At the SOGGA level, Hf3Pt (Pm-3n) shows a lowest q = 0 optical phonon frequency ν_opt (minus sign if imaginary) of 77.73 cm-1.
At the HSE06 level, Li3AgAl4O8 (R-3m) shows a calculated E_gap of 5.27 eV.
When KTaO3 (Pm-3m) is measured, the Poisson's ratio is 0.27 and the Debye temperature is 311 K (single crystal). According to B3LYP, cubic perovskite KTaO3 has a Poisson's ratio from the Hill-averaged bulk and shear moduli of 0.232, a longitudinal sound speed in the polycrystalline material of 7.392 km/s, a transverse sound velocity v_t of the polycrystalline aggregate of 4.364 km/s and a θ_D from the mean sound velocity of 613.0 K.
According to PBEsol, MgAgZn2Se4 (Fmm2) has a N(E) within ~0.4 eV of E_F of 0.487 states/eV per atom.
According to r2SCAN-L, AgZrNO (P4/mmm) has a N(E) within ~0.2 eV of E_F of 0.242 states/eV per atom and a mean carrier speed at the Fermi energy of 5.778 10⁵ m/s.
According to SCAN, LaGe4C4 (P-6m2) has a N(E) within ~0.2 eV of E_F of 0.366 states/eV per atom.
Experimentally, unstrained CrB2 (P6/mmm) has a band gap of 0 eV (a metal, no gap). According to OFR2, CrB2 (R-3m) (+2.4% biaxial strain in (10-10), no Poisson relaxation) has a calculated E_gap of 0.00 eV.
At the PET-OMat-S (machine-learned potential) level, PbMgSe2 (P4/mmm) shows an elastic modulus C44 of 21.21 GPa, a Poisson's ratio from the Hill-averaged bulk and shear moduli of 0.267, a longitudinal sound speed in the polycrystalline material of 3.883 km/s, a transverse sound velocity v_t of the polycrystalline aggregate of 2.190 km/s and a θ_D from the mean sound velocity of 244.3 K.
In experiments on unstrained CuNbO3 (C2/m), the band gap is 2.0 eV. At the GW (G0W0@r2SCAN) level, CuNbO3 (P2_1/c) (-2% equibiaxial strain in (001)) shows a calculated E_gap of 1.14 eV.
According to AM05, PtPdGeSi (Pm) (ε_[001] = +2%, uniaxial) has a N(E) within ~0.2 eV of E_F of 0.277 states/eV per atom.
At the r2SCAN+D3(BJ) level, C10H15N3O8 (P1) (at 2 GPa) (remark: doubtful) shows a m_h* (harmonic average over directions) of 6.901 mₑ.
According to LDA, Pb2Al2O5 (Immm) (remark: doubtful: it includes the strain energy of another functional's geometry) has a ΔH_f of -1.94 eV/atom.
At the MACE-MPA-0 (machine-learned potential) level, ScCuZnAl (F-43m) (remark: without LO-TO splitting) shows a highest phonon wavenumber at q = 0 (without LO–TO splitting) of 250 cm-1.
At the r²SCAN level, Na2SnCl4I2 (I4/mmm) (remark: doubtful) shows a m_h* (harmonic average over directions) of 1.441 mₑ.
At the PBEsol level, In7GaN5Sb3 (R3m) shows a mean atomic volume of 20.5 Å3/atom.
According to HISS, CaPb2S3 (P-3m1) (constrained to the CaSn2S3 lattice) has a bulk modulus B of 73 GPa.
At the r²SCAN level, C8H8I4 (P2_1/c) shows an average electron effective mass of 1.72 mₑ.
Experimentally, unstrained FeGe2 (I4/mcm) has an ordered moment of 1 μB (for Fe, 4.2 K, approximate). According to PBEsol, CuAl2-type FeGe2 (+4.5% shear, axes [110] and [001]) has a N(E) within ~0.2 eV of E_F of 0.482 states/eV per atom, a spin polarisation in the vicinity of the Fermi level of -26.16 %, a maximum spin magnetic moment on a single atom of 1.176 μ_B, a ΔE vs. the undeformed cell of 5.446 meV per atom and a shear stress component of 2.869 GPa.
At the LDA level, CS2 (P4_2/mnm) (at 2 GPa) shows a lowest q = 0 optical phonon frequency ν_opt (minus sign if imaginary) of 83.22 cm-1.
At the PBEsol level, HfMnRhGe (F-43m) shows a Poisson's ratio from the Hill-averaged bulk and shear moduli of 0.320, a longitudinal sound speed in the polycrystalline material of 5.225 km/s, a transverse sound velocity v_t of the polycrystalline aggregate of 2.691 km/s and a θ_D from the mean sound velocity of 370.7 K.
At the PBEsol level, In4GaP4Sb (R3m) shows a mean atomic volume of 26.0 Å3/atom.
At the N12 level, VCuGa2 (P4/mmm) shows a calculated E_gap of 0.00 eV.
At the WC level, TaMoCo3Cu (R3m) shows a net magnetization of 0.63 μB per atom.
According to HSE06+D3, C2F3N (Cmc2_1) (at 3 GPa) (remark: doubtful) has a m_h* (harmonic average over directions) of 5.310 mₑ.
At the HSE06 level, Y3Pd4As4 (Immm) shows a mean atomic volume of 19.3 Å3/atom.
At the r²SCAN level, BaB2PbO6 (R-3) shows a m_h* (harmonic average over directions) of 2.789 mₑ.
According to AM05+U, LiCaBN2 (I-4m2) has an elastic modulus C33 of 94.44 GPa, an elastic modulus C44 of 6.25 GPa, a Poisson's ratio from the Hill-averaged bulk and shear moduli of 0.402, a longitudinal sound speed in the polycrystalline material of 6.692 km/s, a transverse sound velocity v_t of the polycrystalline aggregate of 2.707 km/s and a θ_D from the mean sound velocity of 361.7 K.
At the HSE06+D3(BJ) level, C12H14Cl2P2O8 (P-1) (remark: doubtful) shows a m_h* (harmonic average over directions) of 3.599 mₑ.
According to r²SCAN, Fe2O (P-3m1) has a N(E) within ~0.2 eV of E_F of 0.671 states/eV per atom, a mean carrier speed at the Fermi energy of 2.580 10⁵ m/s, a spin polarisation in the vicinity of the Fermi level of -82.76 % and a maximum spin magnetic moment on a single atom of 3.287 μ_B.
At the HSE06 level, AgGaSe2 (Cm) (remark: doubtful: it includes the strain energy of another functional's geometry) shows an energy per atom referenced to the I-42d atomic arrangement of 153.9 meV per atom.
According to DD-r2SCANH, AgSc4AlSe8 (P-42m) (remark: doubtful: the step to a band edge, which was taken from another method's bands, may not hold here) has a calculated E_gap of 2.93 eV.
At the r2SCAN+rVV10 level, HfTa2SnSe8 (P2/m) shows a N(E) within ~0.4 eV of E_F of 0.214 states/eV per atom.